First-principles data

formula	symmetry	experimental value	theory	remark	result
HoN	Fm-3m	a = 4.875 Å (NaCl type)	PBE+D3	-	a-axis lattice constant 4.839 Å
cubic BaSnO3	Pm-3m	-	PBEsol	-	elastic stiffness constant C33 284 GPa; elastic stiffness constant C44 94.7 GPa; elastic stiffness constant C66 94.7 GPa
ottemannite Sn2S3	-	volume 23.28 Å³/atom (diffraction)	PBE+D3	-	mean atomic volume 23 Å3/atom
NaB15	#74	volume 7.92 Å³/atom (diffraction)	r2SCAN+rVV10	-	mean atomic volume 8 Å3/atom
orthorhombic I	Cmce	a = 4.78, c = 9.77 Å (on the paper's own axes)	rVV10	-	a-axis lattice constant 7.384 Å; unit-cell parameter b 4.598 Å; c-axis lattice parameter 9.772 Å
Tl3PS4	#62	volume 26.53 Å³/atom (diffraction)	AM05	-	mean atomic volume 28 Å3/atom
chalcopyrite AgGaS2	I-42d	refractive index 2.32 (chalcopyrite), size of the birefringence 0.053 (single crystal, negative (ne < no))	HSE06+D3	of the electrons alone, at long wavelengths	refractive index 2.40; optical birefringence 0.0617
Fe2MnGa	Fm-3m	-	vdW-DF3-opt2	-	a-axis lattice constant 5.643 Å